Computed values

| formula | symmetry | case | theory | remark | result | observed |
|---|---|---|---|---|---|---|
| MnRh4 | I4/m | - | PBEsol | not the ground state; without LO-TO splitting | highest zone-center phonon frequency 236 cm-1 | - |
| NbV3Ni8 | Immm | - | MS-PBEl | - | volume 11.7 Å³/atom | - |
| rhombohedral BaSrF$_2$ | R$\bar{3}$m, #166 | - | HSE06 | - | elastic constant C44 17.62 GPa; Poisson's ratio (Hill average) 0.299; longitudinal speed of sound in a polycrystal 3.833 km/s; transverse speed of sound in a polycrystal 2.053 km/s; elastic Debye temperature 223.0 K | - |
| HgMg3Te2Se2 | Amm2 | - | r2SCAN | - | hole mass (harmonic mean over directions) 0.329 m_e; highest zone-centre vibration of the computed cell 294.0 cm⁻¹; energy of mixing from HgMg3Te4 and HgMg3Se4 in the Amm2 structure 16.39 meV/atom | - |
| orthorhombic K$_2$CuBi | Cmcm, #63 | - | PBEsol | - | formation energy -0.19 eV/atom | - |
| NiIn2 | I4/mcm | - | HSE06 | - | volume 18.6 Å³/atom | - |
| double perovskite NaLa$_2$TaO$_6$ | - | +2% [100] uniaxial strain | rMS-RPBEl | - | computed band gap 4.28 eV | - |
| TaMo2N3 | R32 | - | HSE06 | doubtful: it includes the strain energy of another functional's geometry | formation energy -0.60 eV/atom | - |
| monoclinic ordered CdS0.2Se0.2Te0.6 | Cm | - | SevenNet-0 (machine-learned potential) | - | volume 32.8 Å³/atom | - |
| tetragonal Ti$_2$PdAl$_8$ | P4/mmm, #123 | - | PBEsol | - | bulk modulus 114 GPa | - |
| tetragonal RuPt | P4/mmm, #123 | +2.25% shear, axes [100] and [001] | r2SCAN | - | density of states within about 0.2 eV of the Fermi level 1.357 states/eV per atom; mean Fermi velocity 4.995 10⁵ m/s; energy relative to the unstrained cell 4.789 meV/atom; shear stress 4.705 GPa | - |
| trigonal silver thioaluminate | P3m1, #156 | (11$\bar{2}$0) biaxial strain, ε = +0.75% | LDA | - | computed smallest direct gap 1.796 eV | unstrained AgAlS2 (I-42d): band gap 3.13 eV (single crystal, room-temperature gap) |
| AgAl | P2/m | - | MACE-MPA-0 (machine-learned potential) | - | volume 16.7 Å³/atom | AgAl (R-3m): volume 17.18 Å³/atom (diffraction) |
| LaSi3 | Pmmn | - | r2SCAN | - | volume 19.7 Å³/atom | - |
| Al4PAs3 | P-4m2 | - | PBEsol | - | lowest optical phonon at the zone centre (negative if imaginary) 81.21 cm⁻¹; mean electronic relative permittivity 9.187; mean lattice thermal conductivity at 300 K 44.29 W/(m K); lattice thermal conductivity across the c axis at 300 K 47.22 W/(m K); lattice thermal conductivity along the c axis at 300 K 38.43 W/(m K); mean lattice thermal conductivity at 300 K with a single isotope of each element 44.29 W/(m K) | - |
| hexagonal TiRuGe | P$\bar{6}$2m, #189 | - | r²SCAN+rVV10 | - | volume 14.8 Å³/atom | - |
| tetragonal BaMnGa$_2$Ge | P4/mmm, #123 | (100)-plane biaxial strain: +2.4%, cell clamped out of plane | HSE06 | - | computed band gap 0.00 eV | - |
| PdAuCu2 | R3m | - | r²SCAN+rVV10 | - | density of states within about 0.2 eV of the Fermi level 0.366 states/eV per atom; mean Fermi velocity 8.002 10⁵ m/s | - |
| antiperovskite Ti$_3$InN | - | (001) biaxial strain, ε = +2% | PET-OMat-S (machine-learned potential) | - | volume 15.1 Å³/atom | - |
| orthorhombic TaRh$_2$ | Cmmm, #65 | - | PET-OMat-S (machine-learned potential) | - | formation energy -0.59 eV/atom | - |
| cubic ScNi$_4$Cu | F$\bar{4}$3m, #216 | 6 GPa | HSE06 | without LO-TO splitting | highest zone-center phonon frequency 415 cm-1 | - |
| TiSeHI | R3m | - | rVV10 | - | bulk modulus 43 GPa | - |
| PtS | P42/mmc | -4.5% biaxial strain in the (100) plane | M11 | - | computed smallest direct gap 6.314 eV | unstrained PtS (P42/mmc): optical gap 0.8 eV (298 K) |
| tetragonal TiAg$_2$In | P4mm, #99 | - | HSE06 | - | volume 18.4 Å³/atom | - |
| rhombohedral Nb$_2$V$_2$C$_3$ | R3m, #160 | - | r2SCAN | - | volume 11.2 Å³/atom | - |
| orthorhombic Sc$_2$TiTe$_4$ | Cmmm, #65 | at the lattice parameters of Sc$_2$HfTe$_4$ | r2SCAN | - | computed band gap 0.00 eV | - |
| orthorhombic HfTiGe$_4$ | Amm2, #38 | (001) biaxial strain, ε = +1.2% | HISS+SOC | - | density of states within about 0.2 eV of the Fermi level 0.207 states/eV per atom; energy relative to the unstrained cell 4.194 meV/atom; mean in-plane stress, positive in tension 3.244 GPa | - |
| tetragonal FeCuZn$_6$ | P4/mmm, #123 | - | LDA (VWN) | not the ground state | density of states within about 0.2 eV of the Fermi level 0.482 states/eV per atom; spin polarisation near the Fermi level -40.81 %; largest spin moment on one atom 1.916 μB | - |
| rhombohedral HfTiOS | R3m, #160 | - | MACE-MPA-0 (machine-learned potential) | - | lowest optical phonon at the zone centre (negative if imaginary) 114.9 cm⁻¹ | - |
| MoSi2-type AlAu$_2$ | - | - | PBEsol | without LO-TO splitting | highest zone-center phonon frequency 200 cm-1 | - |
| tetragonal Sc$_2$BiGaO | P4/mmm, #123 | - | MS2 | doubtful: it includes the strain energy of another functional's geometry | energy of mixing from Sc3GaO and Bi3GaO in the Pm-3m structure 4.917 meV/atom | - |
| orthorhombic platinum manganese | Pmma, #51 | - | PBEsol+SOC | - | density of states within about 0.4 eV of the Fermi level 0.670 states/eV per atom; largest spin moment on one atom 3.286 μB; largest orbital moment on one atom, in size 0.033 μB | MnPt (P4/mmm): ordered moment 4.3 μB (for Mn, atomically ordered) |